DFT results

According to DFT-LDA, Cl substituting for S in a sheet of HfSnS2Se2 (12.5% Cl) has an electronic density of states near the Fermi level (within about 0.4 eV) of 0.112 states/eV per atom. According to WC, the (11-20) surface of WC-type VN in P-6m2 (8.1 Å film) has a work function Φ of 3.85 eV. As measured, VN (Fm-3m) has a work function of 3.56 eV. At the hybrid DFT (HSE06) level, GeMg<sub>2</sub>Se<sub>3</sub> (11-20) in P-3m1 (7.9 Å slab) shows an electron affinity χ of 3.41 eV. At the MACE-MPA-0 (machine-learned potential) level, cubic BaZrO3 in Pm-3m shows an average volume per atom of 15.4 Å³/atom. When it is measured, the volume is 14.73 Å³/atom (diffraction). According to SevenNet-0 (machine-learned potential), Al<sub>Ti</sub> (q = 0) (site 3 of 3) in Ti<sub>5</sub>Al<sub>2</sub>C<sub>3</sub> MAX phase (40 atoms per supercell, pure elements as reference) has an E<sub>form</sub> of 1.76 eV. According to HSE06@PBE, a film, in (110) orientation, of InSb (~9 Å thick) has a calculated VBM–CBM gap of 1.22 eV. According to PET-OMat-S (machine-learned potential), the (010) surface of Ga in Cmce (7.6 Å film) has an E<sub>surf</sub> of 0.67 J m⁻². In experiments on Ga (Cmce), the mean surface energy is 0.77 J/m² (293 K). At the DFT (PBE) level, TaTiAl8 in P2/m shows a minimum interatomic distance of 2.771 Å. At the DFT (PBE) level, SrAg<sub>2</sub> (110) in Imma (4.1 Å slab) shows a mean nearest-neighbour distance of 2.925 Å, a geometric slab thickness excluding atomic radii of 2.987 Å and a minimum interatomic distance of 2.801 Å. According to PET-OMat-S (machine-learned potential), half-Heusler NiMnSb (110) (10.3 Å slab) has an E<sub>surf</sub> of 1.20 J m⁻². According to DFT-LDA, the (010) surface of Ag2Ni3Sn2 in Cm (10.0 Å film) has an electronic density of states near the Fermi level (within about 0.2 eV) of 0.668 states/eV per atom. According to DFT (PBE), Co substituting for Mn in B2 PdMn in Pm-3m (1 in 16) has a substitution energy of 0.95 eV. According to RPBE+SOC, a sheet of GeSe2 in P-3m1 (1 layer) has an electronic density of states near the Fermi level (within about 0.2 eV) of 0.260 states/eV per atom. According to PBE+D3(BJ), CdHgBr4 in C2/m has a mean spacing of neighbouring layers of 6.285 Å. According to DFT (PBE), NiAl (001) in P2<sub>1</sub>3 (9.3 Å slab) has an electronic density of states near the Fermi level (within about 0.2 eV) of 0.373 states/eV per atom. According to DFT-LDA, Sc<sub>4</sub>Sb<sub>3</sub>AsSe<sub>8</sub>Te<sub>4</sub> in R3m has an average volume per atom of 25.2 Å³/atom.